Calculations on La4Ir3Zn (space group Pmm2) with SG4 yield an atomic volume of 23.7 Å³ per atom.
With PBEsol, we obtain for InAl3As4 (space group Amm2) an atomic volume of 24.1 Å³ per atom.
Calculations on Zr2CrRh (space group Cmmm) with BEEF-vdW yield an atomic volume of 17.5 Å³ per atom.
Calculations on Hf2FeIr3 (space group Cmmm) (uniaxial strain ∥ [001]: -0.75%) with PBEsol yield an atomic volume of 15.4 Å³ per atom.
With PBEsol, we obtain for Hf2Si2CGe3 (space group Cmm2) an atomic volume of 18.2 Å³ per atom.
Calculations on Y2Ni3MnGe4 (space group P-4m2) with MACE-MPA-0 (machine-learned potential) yield an atomic volume of 16.6 Å³ per atom.
Calculations on PtTi (space group P213) with r2SCAN yield an atomic volume of 16.1 Å³ per atom. In experiments on PtTi (Pm-3m), the volume is 16.26 Å³/atom (diffraction).
Calculations on 2H-niobium disulphide (space group P63/mmc) (uniaxial strain ∥ [1-100]: +0.75%) with GFN1-xTB (tight binding) (remark: doubtful: it relaxed to a cell whose proportions differ from the given one's by over 8%) yield an atomic volume of 15.7 Å³ per atom.
With r2SCAN, we obtain for Li3AgCl4 (space group R3m) an atomic volume of 21.6 Å³ per atom.
Calculations on Gd2Pd6In (space group P-3m1) (uniaxial strain ∥ [0001]: -0.75%) with HSE06 yield an atomic volume of 19.1 Å³ per atom.
Calculations on AgCuAl3 (space group Imm2) with PBEsol yield an atomic volume of 15.1 Å³ per atom.
With PET-OMat-S (machine-learned potential), we obtain for Ag2Al (space group Pnma) an atomic volume of 16.9 Å³ per atom.
Calculations on GaAl3P2Sb2 (space group Cm) with PBEsol yield an atomic volume of 24.4 Å³ per atom.
With r2SCAN, we obtain for Ag3AsS4 (space group Pmn21) (at 0.5 GPa) an atomic volume of 22.1 Å³ per atom. In the lab, Ag3AsS4 (Pmn21) at ambient pressure shows a volume of 22.33 Å³/atom (diffraction).
Calculations on ilmenite-type LN with HSE06 yield an atomic volume of 11.1 Å³ per atom. Experimentally, LiNbO3 (R-3) has a volume of 11.26 Å³/atom (diffraction).
Calculations on InGa4P3Sb2 (space group Imm2) (uniaxial strain ∥ [001]: +0.8%) with PBEsol yield an atomic volume of 24.3 Å³ per atom.
Calculations on Fe2CoAlC (space group P4/mmm) (under 3 GPa pressure) with PBEsol yield an atomic volume of 10.0 Å³ per atom.
With rVV10, we obtain for C19H14F6N2 (space group P-1) (at 1.5 GPa) (remark: doubtful: the cell isn't fully relaxed) an atomic volume of 9.1 Å³ per atom. Measurements on C19H14F6N2 (P-1) at ambient pressure find a volume of 10.38 Å³/atom (90 K, diffraction).
With r2SCAN+D3(BJ), we obtain for Cd5Zn3Se6Te2 (space group R3m) an atomic volume of 27.5 Å³ per atom.
With CHGNet 0.3.0+D3(BJ) (machine-learned potential), we obtain for C6H6N2O5 (space group P21/c) (under 2 GPa pressure) an atomic volume of 8.6 Å³ per atom. When C6H6N2O5 (P21/c) at ambient pressure is measured, the volume is 10.14 Å³/atom (150 K, diffraction).
Calculations on Ba2Ir3Pt (space group C2/c) with PET-OMat-S (machine-learned potential) yield an atomic volume of 21.2 Å³ per atom.
With PBEsol, we obtain for BaAgNiAl5 (space group C2/c) an atomic volume of 19.1 Å³ per atom.
With OFR2, we obtain for NbPd2Au (space group R-3m) an atomic volume of 16.0 Å³ per atom.
Calculations on CaLa2Zn6 (space group P6/mmm) (uniaxial strain ∥ [0001]: -0.75%) with PBEsol yield an atomic volume of 21.4 Å³ per atom.
Calculations on GeSe2 (germanium(IV) selenide) (space group P-3m1) with rev-vdW-DF2 yield an atomic volume of 23.0 Å³ per atom.
Calculations on 1T-PtSe2 (space group P-3m1) with rev-vdW-DF2 yield an atomic volume of 20.6 Å³ per atom. As measured, PtSe2 (P-3m1) has a volume of 20.18 Å³/atom (diffraction).
Calculations on RbAgC2 (space group P4/mmm) with PET-MAD-S 1.6+D3(BJ) (machine-learned potential) yield an atomic volume of 26.0 Å³ per atom.
With rev-vdW-DF2, we obtain for TeAsI (space group C2) an atomic volume of 32.6 Å³ per atom.
With PBEsol, we obtain for RuO2 (ruthenium oxide) (space group C2/m) (+0.5% (001) biaxial strain) an atomic volume of 11.0 Å³ per atom. In experiments on unstrained RuO2 (P42/mnm), the volume is 10.46 Å³/atom (diffraction).
With vdW-DF3-opt1, we obtain for Cu4Cd3GeBi4 (space group P-43m) an atomic volume of 22.0 Å³ per atom.
Calculations on Mo4ReS6Te4 (space group R3m) (under 1 GPa pressure) with rev-vdW-DF2 yield an atomic volume of 20.0 Å³ per atom.
With WC, we obtain for SrP (space group C2/m) an atomic volume of 29.9 Å³ per atom. As measured, SrP (P-62m) has a volume of 28.14 Å³/atom (diffraction).